DFT results

LDA run on ScTe2Sb3Se in R3m (remark: doubtful) finished: D(E) averaged from about 0.2 eV below to about 0.2 eV above EF = 0.165 states/eV per atom
PBEsol run on LaNbC2 in P4/mmm (remark: without LO-TO splitting) finished: highest Γ-point phonon frequency = 577 cm⁻¹
vdW-DF-cx run on N3NbZr2 in Immm, no. 71 finished: volume = 11.5 Å^3/atom
PBE run on LiPZn in F-43m, no. 216 finished: elastic constant C44 = 54.53 GPa, ν_VRH = 0.184, longitudinal sound speed in the polycrystalline material = 6.042 km s⁻¹, S-wave velocity of the polycrystalline material = 3.760 km s⁻¹, Debye temperature from elastic constants = 491.3 K
WC run on AlCaLiP2 in Pmmm, no. 47 finished: D(E) averaged from about 0.2 eV below to about 0.2 eV above EF = 0.506 states/eV per atom
PBE+D3(BJ) run on Cu6InSn in P4/mmm, no. 123, biaxially strained by -1% in the (001) plane (remark: doubtful) finished: strain energy = 1.471 meV/atom
PET-OMat-S (machine-learned potential) run on Bi2CoGeO6 in R3, no. 146 finished: frequency of the lowest Γ-point optical mode (negative values denote imaginary frequencies) = 86.46 cm⁻¹
PBEsol+D3 run on Al2GaN3 in P3m1, no. 156 (remark: doubtful) finished: hole effective mass (harmonic mean over directions) = 0.556 mₑ
LAK run on FeLa2NaO6 in R-3, no. 148, +2% (11-20) biaxial strain, out-of-plane dimension fixed (remark: doubtful) finished: electron band mass = 2.12 mₑ
vdW-DF run on AuNaTe in P6_3/mmc, no. 194, uniaxially strained by +0.5% along [0001] finished: volume = 28.4 Å^3/atom [measured: unstrained AuNaTe (P63/mmc): volume 25.54 Å³/atom (diffraction)]
rSCAN run on BiS4SbSn in I-4m2, no. 119 (remark: doubtful: it includes the strain energy of another functional's geometry) finished: ΔEf = -0.26 eV per atom
GW (G0W0 from PBE) run on BaCdFP in P4/nmm, no. 129 finished: theoretical energy gap = 1.86 eV
r2SCAN run on ZrSnS4, sheet finished: ionisation energy = 6.81 eV
PBEsol run on V3Mn3Sn2 in Amm2, +1.6% biaxial strain in the (001) plane, other dimensions held finished: D(E) averaged from about 0.2 eV below to about 0.2 eV above EF = 0.871 states/eV per atom, spin polarisation in the vicinity of the Fermi level = 20.95 %, largest atomic spin magnetic moment = 1.597 μ_B, strain energy = 6.441 meV/atom, mean in-plane stress (negative in compression) = 4.820 GPa
PBE run on FeHf5Sb2 in I4/mcm, no. 140 finished: magnetic moment per atom = 0.00 μ_B/atom
PBE run on Cd5S4Se in R3m finished: ρ_calc = 4.752 g/cm^3, avg. NN distance rNN = 2.581 Å, a = 4.236 Å, lattice parameter c = 51.89 Å, ⟨dNN⟩ (Cd site, 4-fold coordination) = 2.595 Å